LAK predicts that the Fe-Pt compound FePt [Pm-3m] (remark: not the ground state) has a density of states within about 0.2 eV of the Fermi level of 1.131 states/eV per atom, a mean Fermi velocity of 3.887 10⁵ m/s, a spin polarisation near the Fermi level of -74.27 % and a largest spin moment on one atom of 3.338 μB. Experiment gives FePt (P4/mmm) an ordered moment of 2.8 μB (for Fe).